DFT results

AgAu2 [No. 71] ((001) biaxial strain, ε = -3%) was studied in EAM (force field) (remark: without LO-TO splitting), where its top zone-centre optical mode equals 146 cm^-1.
Within GGA-PBEsol, NaBSe2 [No. 8] (at p = 5 GPa) is found to have an atomic volume of 19.2 Å3/atom.
ordered NiAs0.5Sb0.5 [No. 187] (at p = 6 GPa) was studied in GGA-PBEsol, where its cell length a equals 3.713 Å, its lattice parameter c equals 4.961 Å, its crystallographic density D_x equals 8.803 g/cm^3, its average nearest-neighbour interatomic distance equals 2.424 Å, its shortest Ni–X distance (X in the first shell) equals 2.372 Å and its longest Ni bond length in the first coordination shell equals 2.589 Å.
delta′-NbN [P63/mmc] was studied in GGA-PBE (remark: doubtful), where its mean magnitude of the group velocity on the Fermi surface equals 4.014 10⁵ m/s.
Within GGA-PBE, Sr2TiN2Cl2 [No. 139] is found to have an atomic volume of 18.9 Å3/atom.
Within MACE-MPA-0 (machine-learned potential), Li2TaOsS6 [R3] (remark: without LO-TO splitting) is found to have a top zone-centre optical mode of 427 cm^-1.
Co3Pt2Pd [No. 123] (uniaxially strained by +0.8% along [110]) was studied in SevenNet-l3i5 (machine-learned potential), where its uniaxial stress (tension positive) equals 0.970 GPa.
VNb2N3 [P-6m2] was studied in DFT-LDA, where its formation enthalpy equals -1.53 eV/atom.
Within DFT-LDA, a 2D form of BiInSe3 is found to have a mean in-plane stiffness (2D Young's modulus) of 64.49 N/m.
Mg4S2SeTe [No. 65] was studied in GGA-PBEsol, where its cell length a equals 7.721 Å, its unit-cell parameter b equals 10.88 Å, its lattice parameter c equals 3.860 Å, its crystallographic density D_x equals 3.767 g/cm^3 and its average nearest-neighbour interatomic distance equals 2.693 Å.
TaNbMo2P4 [No. 25] was studied in PET-OMat-S (machine-learned potential) (remark: without LO-TO splitting), where its top zone-centre optical mode equals 408 cm^-1.
Cu2FeTiSe4 [No. 121] was studied in AM05, where its magnetic moment per atom equals 0.00 μB per atom.
Within r²SCAN, Li2CoFeF7 [No. 74] is found to have a maximum atom-resolved spin moment of 4.270 μ_B.
Measurements on unstrained ZnS (sphalerite, F-43m) find a static permittivity of 8.3 (at 10^12 Hz). zincblende ZnS ((001) biaxial strain, ε = -1%) was studied in GGA-PBEsol, where its static ε_r equals 8.9.
Within GGA-PBE, PbCdS2 [R3m] is found to have a hole effective mass (harmonic mean over directions) of 0.980 m_0.
Within LAK, Zn2SbAsO7 [No. 12] is found to have a calculated smallest direct gap of 2.457 eV.
Bi2Te [No. 164] was studied in vdW-DF-cx (remark: doubtful), where its near-Fermi-level density of states (DOS, window half-width ≈ 0.4 eV) equals 0.519 states/eV per atom.
Nb4CNS2 [No. 164] was studied in RPBE, where its near-Fermi-level density of states (DOS, window half-width ≈ 0.2 eV) equals 0.551 states/eV per atom.
Within r²SCAN+D3(BJ), ZnAl2GeO6 [No. 187] (at p = 3 GPa) is found to have a near-Fermi-level density of states (DOS, window half-width ≈ 0.2 eV) of 0.073 states/eV per atom.
Bi2ScAlO6 [No. 187] was studied in GGA-PBEsol, where its static ε_r equals 37.8.
Within GFN1-xTB (tight binding), zincblende GeC ((110) biaxial strain, ε = -1.5%) is found to have an electron effective mass m* of 0.36 m_0.
As measured, unstrained Bi2Te3 (R-3m) has a volume of 33.87 Å³/atom (diffraction). Within PET-OMat-S+D3(BJ) (machine-learned potential), Bi2Te3 [No. 166] ((0001) biaxial strain, ε = -1.5%) is found to have an atomic volume of 33.5 Å3/atom.
Within GGA-PBEsol, a 2D form of BiSbTe3 is found to have a calculated band gap of 0.67 eV.
Within GGA-PBEsol, La2BiSb3 [No. 39] ((001) biaxial strain, ε = -2%) is found to have a longest La bond length in the first coordination shell of 3.461 Å and a lattice strain Δd/d_0 of the (001) planes of 1.043 %.